First-principles data

| Formula | Space group | Case | Functional | Remark | Result | measured |
|---|---|---|---|---|---|---|
| 2H-MoSe₂ | - | - | LDA | - | calculated largest eigenvalue gap in the neighborhood of the Fermi level 0.822 eV; calculated HOMO-LUMO energy gap ΔEHL 0.822 eV | band gap = 1.1 eV (layer-type) |
| GeSi₂O₆ | C2, No. 5 | neutral germanium vacancy (V_Ge), 36 atoms/cell | GGA-PBE | - | net spin magnetisation per cell 4 μB; largest local magnetic moment (spin contribution) 0.662 μB | - |
| AlGa₂InO₆ | Cm, No. 8 | neutral antisite indium on the gallium sublattice (In_Ga) (4-fold site), 30 atoms/cell | GGA-PBE | - | calculated largest eigenvalue gap in the neighborhood of the Fermi level 1.997 eV; calculated HOMO-LUMO energy gap ΔEHL 1.997 eV | - |
| Bi3SbSeTe5 | - | sheet | HSE06@PBE | - | calculated largest eigenvalue gap in the neighborhood of the Fermi level 1.253 eV; calculated HOMO-LUMO energy gap ΔEHL 1.253 eV | - |
| ZnHg₂CdTe₄ | Pmm2, No. 25 | substitutional indium impurity at the cadmium site (In_Cd), sublattice concentration 1/4 | GGA-PBE | - | lattice constant a 4.612 Å; cell parameter along the b axis 9.255 Å; c 6.572 Å; doped-site bond distance d_avg, averaged over the 4 nearest neighbours 2.888 Å; relative change in volume per atom 0.811 % | - |
| B₂TaNbO₈ | I-4m2, No. 119 | - | GGA-PBE | - | mean atomic volume 9.1 A^3/atom | - |
| WMoTi₂Ge₄Si₄ | C2, No. 5 | - | r²SCAN | - | heat of formation -0.26 eV atom⁻¹ | - |
| Si2CGe | P3m1 | (11-20) surface, 5.1 Å film | GGA-PBEsol | - | mean NN distance 1.988 Å; film thickness (nucleus to nucleus) 4.577 Å; closest atom–atom distance 1.792 Å | - |
| ordered WS₁.₂₅Se₀.₇₅ | P3m1, No. 156 | - | MS2 | - | calculated largest eigenvalue gap in the neighborhood of the Fermi level 0.753 eV; calculated HOMO-LUMO energy gap ΔEHL 0.753 eV | - |
| CdI2-type FeBr₂ | - | - | rev-vdW-DF2 | - | average DOS within approximately ±0.2 eV of the Fermi level 0.942 states/eV per atom; Fermi velocity averaged over the Fermi surface 1.228 10⁵ m/s; spin polarization near the Fermi level -100 %; largest local magnetic moment (spin contribution) 3.451 μB | ordered moment = 4.2 μB (for Fe, 4.2 K) |
| BC8 Ge | - | - | GFN1-xTB (tight binding) | - | average DOS within approximately ±0.4 eV of the Fermi level 0.205 states/eV per atom | - |
| beta-Si3N4 | P63/m | (0001) surface, 7.3 Å film | HSE06@PBE | - | calculated min. direct gap 3.272 eV | bulk Si3N4 (c (cubic), Fd-3m): band gap = 4.8 eV |
| rocksalt RbCl | - | (001) surface plane, film 13.4 angstroms in thickness | r²SCAN | - | surface energy 0.13 J m⁻² | - |
| ordered Sb₂Se₁.₅Te₁.₅ | C2/m, No. 12 | - | GGA-PBEsol | - | heat of formation -0.18 eV atom⁻¹ | - |
| Hf | - | (10-10) slab, ~11 Å thick, outermost Hf replaced by Ta | GGA-PBEsol | - | average DOS within approximately ±0.2 eV of the Fermi level 1.459 states/eV per atom | - |
| K₃SbSe₄ | R3c, No. 161 | - | GGA-PBEsol | - | mean atomic volume 31.5 A^3/atom | volume = 31.74 Å³/atom (diffraction) |
| ilmenite-type LiNbO3 | R-3 | H substituting for O, 1 in 24 | r2SCAN+D3(BJ) | - | net spin magnetisation per cell 1 μB; largest local magnetic moment (spin contribution) 0.242 μB | - |
| PdLi | P-6m2, No. 187 | neutral lithium vacancy (V_Li), 36 atoms/cell | vdW-DF-C09 | - | average DOS within approximately ±0.4 eV of the Fermi level 0.308 states/eV per atom | - |
| AlGaAs2 | Cm | - | PET-MAD-S 1.6 (machine-learned potential) | - | mean atomic volume 22.9 A^3/atom | - |
| In2Ga3As5 | R3m | - | GGA-PBE | - | mean atomic volume 26.1 A^3/atom | - |
| ordered Si₀.₅Ge₀.₂₅Sn₀.₂₅ | R3m, No. 160 | substitutional bismuth impurity at the tin site (Bi_Sn), sublattice concentration 1/7 | LDA | - | average DOS within approximately ±0.4 eV of the Fermi level 0.189 states/eV per atom | - |
| MnP-type NiSi | Pnma, No. 62 | (110) surface plane, film 5.6 angstroms in thickness | GGA-PBEsol | - | surface energy 2.26 J m⁻² | - |
| ordered Zr₀.₅Hf₀.₅O₂ | I-4m2, No. 119 | (100) surface plane, film 8.0 angstroms in thickness | HSE | - | calculated min. direct gap 5.898 eV | - |
| Si₃CGe₂ | I-4m2, No. 119 | (100) surface plane, film 5.4 angstroms in thickness | LDA | - | work function φ 5.03 eV | - |
| Al₂NbTi₄C₃ | R3m, No. 160 | - | GGA-PBEsol | - | average DOS within approximately ±0.4 eV of the Fermi level 0.349 states/eV per atom | - |
| BiSbS₃ | P-1, No. 2 | neutral antisite sulfur on the antimony sublattice (S_Sb), 30-atom supercell, referenced to the pure elements | LDA | doubtful: it includes the strain energy of another functional's geometry | energy of formation 1.38 eV | - |
| ordered Hf₀.₅Zr₀.₅Se₂ | I-4m2, No. 119 | (100) surface plane, film 7.9 angstroms in thickness | GGA-PBEsol | doubtful: the cell's symmetry or starting geometry may have kept it from a lower structure | film thickness (nucleus to nucleus) 6.392 Å | - |
| ordered Mg₀.₆Zn₀.₄S | I4/mmm, No. 139 | neutral sulfur vacancy (V_S) (next to 5 Mg and 1 Zn), 50 atoms/cell | GGA-PBEsol | - | average outward displacement of the defect's nearest neighbors 0.097 Å; maximum atomic displacement in the host lattice 0.153 Å | - |
| rocksalt YAs | Fm-3m, No. 225 | (001) surface plane, film 5.7 angstroms in thickness | r²SCAN | - | IP 3.99 eV | - |
| WNbO₄ | P-42₁m, No. 113 | (100) surface plane, film 7.4 angstroms in thickness | r²SCAN | - | average DOS within approximately ±0.2 eV of the Fermi level 0.128 states/eV per atom | - |
| anatase HfO2 | I41/amd | (001) surface, 13.1 Å film | GGA-PBE | - | electron affinity (EA) 2.32 eV | HfO2 (phase not stated): electron affinity = 2.7 eV |
| AgGaTe2 | I-42d | Sn substituting for Ga, 1 in 8 | r²SCAN | - | lattice constant a 6.422 Å; c 12.20 Å; doped-site bond distance d_avg, averaged over the 4 nearest neighbours 2.899 Å; relative change in volume per atom 2.292 % | - |